Computed values

| crystal | space group | system | method | remark | highest optical phonon frequency at Γ [cm-1] | experiment |
|---|---|---|---|---|---|---|
| rock-salt KCl | - | - | PBEsol | without LO-TO splitting | 139 | highest zone-centre phonon 145.4 cm⁻¹ |
| dolomite-type CdMgC2O6 | - | - | PBEsol | without LO-TO splitting | 1418 | - |
| MgCrO2 | P4/mmm | - | SOGGA | not the ground state; without LO-TO splitting | 451 | - |
| RuSn2 | I4/mcm | -1% biaxial strain in the (110) plane | r2SCAN | without LO-TO splitting | 238 | - |